With r2SCAN, we obtain for Ga₂V₅ZrN₂ (space group Amm2) a mean atomic volume of 12.6 Å³/atom.

With r2SCAN, we obtain for Ni₅SiAs (space group P4/mmm) (uniaxial [001] strain of -1%) a mean atomic volume of 11.6 Å³/atom.

Calculations on PtIr (space group R3̄m) with SevenNet-l3i5 (machine-learned potential) yield a mean atomic volume of 15.3 Å³/atom.

Calculations on AlCuZr (space group P6₃/mmc) with r2SCAN yield a mean atomic volume of 16.8 Å³/atom.

Calculations on AgMgSe₂O₆ (space group C2/m) with r2SCAN-L yield a mean atomic volume of 14.7 Å³/atom.

Calculations on Sc2GaAlN4 (space group P4/mmm) with HSE12 yield a mean atomic volume of 10.2 Å³/atom.

Calculations on Mo₆NbHf (space group P4/mmm) with SCAN yield a mean atomic volume of 16.2 Å³/atom.

With PET-OMAD-S+D3(BJ) (machine-learned potential), we obtain for Sb₂S₂Te (space group R3̄m) (+1.5% equibiaxial strain in (0001)) a mean atomic volume of 25.0 Å³/atom.

With PET-OMat-S (machine-learned potential), we obtain for AgCuGeSeTe₂ (space group P2₁) a mean atomic volume of 27.9 Å³/atom.

Calculations on SbRuO₃ (space group R3c) with SOGGA11 yield a mean atomic volume of 11.2 Å³/atom.

Calculations on Ni₂PdCo (space group P4/mmm) with HISS (remark: doubtful: it relaxed to a cell whose proportions differ from the given one's by over 8%) yield a mean atomic volume of 13.1 Å³/atom.

With CHGNet 0.3.0+D3(BJ) (machine-learned potential), we obtain for LaIBr₂ (space group Cmc2₁) (uniaxial [100] strain of +2%) (remark: doubtful: it relaxed to a cell whose proportions differ from the given one's by over 8%) a mean atomic volume of 32.5 Å³/atom.

With LDA, we obtain for famatinite (Cu₃SbS₄) a mean atomic volume of 18.6 Å³/atom. As measured, Cu3SbS4 (I-42m) has a volume of 19.55 Å³/atom (diffraction).

Calculations on Pb₆PtPdSr₂ (space group Amm2) with PET-OMAD-S (machine-learned potential) yield a mean atomic volume of 28.7 Å³/atom.

Calculations on Nb₅TaN₆ (space group P6̄) with PET-OMat-S (machine-learned potential) yield a mean atomic volume of 11.7 Å³/atom.

Calculations on ScY₃O (space group Pm3̄m) with MACE-MPA-0 (machine-learned potential) yield a mean atomic volume of 23.4 Å³/atom.

With PBEsol, we obtain for Zn₂LaBaSi₂ (space group C2/m) a mean atomic volume of 23.7 Å³/atom.

Calculations on Li6S2Se (space group I4/mmm) (-0.75% biaxial strain in the (001) plane) with r2SCAN yield a mean atomic volume of 16.0 Å³/atom.

With SCAN, we obtain for fluorite-type stannic oxide (space group Fm3̄m) a mean atomic volume of 10.8 Å³/atom. When SnO2 (P42/mnm) is measured, the volume is 11.91 Å³/atom (diffraction).

Calculations on InAgSiTe₄ (space group I4̄) with PBEsol yield a mean atomic volume of 30.7 Å³/atom.

Calculations on LaInO₃ (lanthanum indate) (space group Imma) with PET-OMat-S (machine-learned potential) yield a mean atomic volume of 14.6 Å³/atom. Experiment gives LaInO3 (Pnma) a volume of 13.97 Å³/atom (295 K, diffraction).

Calculations on Mg2V3O8 (space group P63mc) with r2SCAN (remark: doubtful: the cells may differ in a second way, such as a distortion that only some of them made, so their differences needn't come from the stated change) yield a mean atomic volume of 10.3 Å³/atom.

With PBEsol, we obtain for ZrNa₂RbKTe₄ (space group P2) a mean atomic volume of 41.0 Å³/atom.

With r2SCAN, we obtain for Zn₄W₂Ti₃Sc₃ (space group I4/mmm) a mean atomic volume of 17.2 Å³/atom.

With r2SCAN, we obtain for PtNi₂B₃ (space group C2/m) a mean atomic volume of 9.7 Å³/atom.

Calculations on SnPb₂Ba₃S₆ (space group C2) with HSE06 yield a mean atomic volume of 30.0 Å³/atom.

With r2SCAN, we obtain for Pd₂Zr (space group Fddd) a mean atomic volume of 17.0 Å³/atom.

With PET-MAD-S 1.6 (machine-learned potential), we obtain for Al4PAs3 (space group Pmm2) (-1.5% uniaxial strain along [001]) a mean atomic volume of 22.2 Å³/atom.

With PBEsol, we obtain for Ga₄BP₅ (space group I4̄m2) a mean atomic volume of 18.2 Å³/atom.

With PET-OMAD-S (machine-learned potential), we obtain for Ag₂SrBaSb₂ (space group P3̄m1) a mean atomic volume of 28.8 Å³/atom.

Calculations on RbKIn2PbSn (space group Imm2) with MS-PBEl yield a mean atomic volume of 36.9 Å³/atom.

Calculations on Tl₄SbAsBi₂ (space group I4̄) with r2SCAN+SOC yield a mean atomic volume of 37.5 Å³/atom.